| formula | symmetry | system | functional | remark | computed bandgap energy [eV] | expt. |
|---|---|---|---|---|---|---|
| tetragonal Rh-Pt-Cu compound RhPtCu4 | No. 123 | - | HSE | - | 0.00 | - |
| monoclinic indium aluminum phosphide In3AlP4 | No. 6 | - | revPBE0 | - | 2.63 | In3AlP4 (alloy, P63mc): band gap = 2.05 eV (nanostructure, 300 K, cathodoluminescence) |
| monoclinic hafnium titanium sulfide HfTi4S10 | No. 12 | (001)-plane biaxial strain: -1.6% | GW (G0W0 from r²SCAN) | doubtful | 0.78 | - |
| Pb3ZnS2Te2 | R3m | - | r²SCAN | - | 0.90 | - |
| trigonal Al2AsSb | No. 156 | biaxially strained by +1% in the (0001) plane, cell otherwise fixed | PBE0 | - | 1.48 | - |
| trigonal Pt4S2Se5Te | No. 156 | (0001)-plane biaxial strain: +1% | r²SCAN+rVV10 | - | 0.00 | - |
| tetragonal Cu-Ga-Zn compound Cu2GaZn3 | No. 115 | - | HSE | - | 0.00 | - |
| TiSi2-type RuAl2 | - | (001)-plane biaxial strain: -3% | DFT-LDA | - | 0.00 | unstrained RuAl2 (Fddd): band gap = 0.3 eV (polycrystal, 95% dense, Arrhenius fit of resistivity above 500 K) |
| beta-lead monoxide | - | (100)-plane biaxial strain: +0.5% | HSE | - | 2.96 | unstrained PbO (orthorhombic, Pbcm): band gap = 2.7 eV (indirect) |
| LiMgZrAu | F-43m | - | r²SCANh | - | 0.83 | - |
| orthorhombic barium aluminum silicide Ba2AlSi | No. 38 | - | r²SCAN | - | 0.00 | - |
| Ge3SSeTe4 | P3m1 | on the lattice of Hf3SSeTe4 | HISS | - | 0.00 | - |